Simulation summary

We ran DFT-PBE on a free-standing 2D crystal of ordered AlSe₀.₇₅S₀.₂₅ and found that its electron affinity is 3.89 eV.
We ran PBE+D3(BJ) on demicheleite-(Br) (bismuth sulfide bromide) (uniaxial ε_[010] = +2.25%, ε_⊥ = 0) and found that its computed smallest direct gap is 1.925 eV. Experimentally, BiSBr (Pnma) has a smallest direct gap of 1.97 eV (nanostructure, diffuse reflectance).
We ran DFT-PBEsol on PZT 60/40 [Cm, no. 8] (-1% uniaxial deformation along [100]) and found that its lattice constant a is 17.06 Å, its lattice constant b is 5.776 Å, its lattice constant c is 7.123 Å, its density is 8.023 g/cm³, its mean distance to the nearest neighbour is 2.039 Å and its shortest distance from Pb to its first shell of neighbours is 2.377 Å.
We ran DFT-PBEsol on ordered In₀.₅Al₀.₅N [P3m1, no. 156] (under biaxial strain of +1% in the (0001) plane) and found that its hole mass (harmonic mean over directions) is 0.403 m_e, its energy relative to the unstrained cell is 2.497 meV/atom and its mean in-plane stress, positive in tension is 3.073 GPa.
When Na2HgO2 [I4/mmm] (+0.8% biaxial strain in the (001) plane) is calculated with DFT-PBE, the computed band gap is 1.68 eV.
We ran PBE+D3(BJ) on WVS₄ [R3m, no. 160] (constrained to the WMoS₄ lattice) and found that its magnetic moment is 0.13 μB per atom.
When Cr2Co3O8 [Cmce] is calculated with DFT (r2SCAN), the magnetic moment is 0.85 μB per atom.
When CoNi₃Si₈ [Pm3̄m, no. 221] is calculated with DFT-PBEsol, the volume is 12.8 Å³ per atom.
When a free-standing 2D crystal of BiSbSeTe₂ (ε_biax = +1.5% in plane) is calculated with PBE0@PBE, the computed band gap is 1.60 eV.
We ran PET-OMAD-S (machine-learned potential) on GeSi9 [R3m] (-2.25% biaxial strain in the (0001) plane, other dimensions held) and found that its energy relative to the unstrained cell is 14.26 meV/atom and its mean in-plane stress, positive in tension is -5.260 GPa.
When TiVO₄ [P2₁/c, no. 14] ((001) biaxial strain, ε_∥ = +1.5%, ε_⊥ = 0) is calculated with DFT (LDA), the computed band gap is 0.00 eV.
When NbMoSi₄ [Cmmm, no. 65] is calculated with DFT-PBEsol (remark: doubtful: it includes the strain energy of another functional's geometry), the formation energy is -0.57 eV per atom.
When lanthanum titanium trioxide [I4/mcm, no. 140] is calculated with vdW-DF, the volume is 12.8 Å³ per atom. When LaTiO3 (Pm-3m) is measured, the volume is 12.05 Å³/atom (diffraction).
When Fe₃PtPd₂ [P4/mmm, no. 123] is calculated with DFT-PBE, the computed band gap is 0.00 eV.
We ran DFT-PBEsol on BaSrHfTiO₆ [Pmmm, no. 47] and found that its volume is 13.1 Å³ per atom.
When La₂Pt₃Pd₃ [P4̄m2, no. 115] (under biaxial strain of -1% in the (100) plane) is calculated with DFT-PBEsol, the energy relative to the unstrained cell is 1.965 meV/atom and the mean in-plane stress, positive in tension is -1.895 GPa.